Computed values

Within hybrid DFT (HSE06), Hf1 O6 Si2 (space group No. 15) is found to have a theoretical band gap of 7.5 eV.
Within TASK, rutile TiO2 (space group No. 136) is found to have a theoretical band gap of 2.6 eV. As measured, TiO2 (P42/mnm) has a band gap of 3.02 eV (rutile, direct).
Within GW (G0W0@HSE06), Ga1 Hg1 Sb1 Te1 (space group No. 160) (start: HSE06) is found to have a theoretical band gap of 0.3 eV.
As2 Ca1 Mg4 O10 (space group No. 2) (nonmagnetic calculation) was studied in r2SCAN+U, where its theoretical band gap equals 2.8 eV.
TiMoN2 (space group R-3m) was studied in hybrid DFT (HSE06), where its theoretical band gap equals 0.0 eV.
Within hybrid DFT (HSE06), Ge3 Sb1 Te5 Tl1 (space group No. 160) is found to have a theoretical band gap of 0.6 eV.
Within QSGW, Sb1 Si1 Te3 (space group No. 148) is found to have a theoretical band gap of 0.8 eV. In experiments on it, the band gap is 0.6 eV (powder, optical absorption edge).
Within r2SCAN+rVV10, LiAcBi (space group P4/nmm) is found to have a theoretical band gap of 0.0 eV.